Computed values

compound; space group; system; theory; remark; result; measured
PbZnSTe; P4/mmm; at 1 GPa; LDA+SOC; -; "average DOS within approximately ±0.2 eV of the Fermi level 0.366 states/eV per atom; mean Fermi speed 5.288 10⁵ m/s"; -
tetragonal PtPd2; #139; +1% [100] uniaxial strain; DFT (PBE); -; "average DOS within approximately ±0.2 eV of the Fermi level 2.089 states/eV per atom; total energy per atom referenced to zero strain 0.705 meV/atom; σ (uniaxial, tension positive) 1.413 GPa"; -
tetragonal Ni2NF; #115; -; DFT-LDA; doubtful; average DOS within approximately ±0.2 eV of the Fermi level 0.373 states/eV per atom; -
orthorhombic TaMo; #65; -0.8% (001) biaxial strain; DFT (PBE); -; "average DOS within approximately ±0.2 eV of the Fermi level 0.714 states/eV per atom; mean Fermi speed 6.586 10⁵ m/s; total energy per atom referenced to zero strain 2.010 meV/atom; mean in-plane normal stress in the tension-positive convention -2.472 GPa"; -
Pt; Fm-3m; -; DFT (PBEsol); -; "average DOS within approximately ±0.2 eV of the Fermi level 1.778 states/eV per atom; mean Fermi speed 4.310 10⁵ m/s; arithmetic mean of the Voigt and Reuss shear moduli 67.68 GPa; Young's modulus E in the Hill approximation 188.4 GPa; elastic stiffness coefficient c11 360.5 GPa; elastic stiffness coefficient c12 255.5 GPa"; shear modulus = 62.2 GPa, Young's modulus = 168 GPa (293 K), C11 = 347 GPa (cubic, single crystal, 298 K), C12 = 254 GPa (fcc)
hexagonal samarium metal; #194; -; DFT (PBE); -; "average DOS within approximately ±0.2 eV of the Fermi level 7.018 states/eV per atom; mean Fermi speed 0.691 10⁵ m/s; DOS spin polarization near EF 82.29 %; largest atomic spin magnetic moment 5.716 μB"; Sm (rhombohedral, R-3m): ordered moment = 0.1 μB (for Sm)
trigonal Fe2CuNi; #156; -; DFT (PBE); -; "average DOS within approximately ±0.2 eV of the Fermi level 0.838 states/eV per atom; mean Fermi speed 3.176 10⁵ m/s; DOS spin polarization near EF -54.81 %; largest atomic spin magnetic moment 2.539 μB; Drude ħω_p (rms average over x, y and z) 5.489 eV; Drude plasma frequency for light polarized in the basal plane 5.809 eV"; -
CoNiSi4; P4/mmm; -2.4% uniaxial strain along [100]; DFT (PBEsol); -; "average DOS within approximately ±0.2 eV of the Fermi level 0.175 states/eV per atom; total energy per atom referenced to zero strain 5.793 meV/atom; σ (uniaxial, tension positive) -5.665 GPa"; -
RhAl3; P-6m2; -; DFT (PBEsol); -; average DOS within approximately ±0.2 eV of the Fermi level 0.484 states/eV per atom; -
MnP-type iron monoarsenide; -; at p = 10 GPa; DFT-LDA; doubtful; average DOS within approximately ±0.2 eV of the Fermi level 0.459 states/eV per atom; -
tetragonal CeTi2Sn2Sb; #99; -; DFT (PBE); -; "average DOS within approximately ±0.2 eV of the Fermi level 2.317 states/eV per atom; DOS spin polarization near EF 52.84 %; largest atomic spin magnetic moment 0.735 μB"; -
manganosite (manganous oxide); -; -; r2SCAN meta-GGA; not the ground state; "average DOS within approximately ±0.2 eV of the Fermi level 0.037 states/eV per atom; DOS spin polarization near EF 42.03 %; largest atomic spin magnetic moment 4.547 μB"; ordered moment = 4.61 μB (for Mn, at 2 K, by neutron diffraction, on a powder)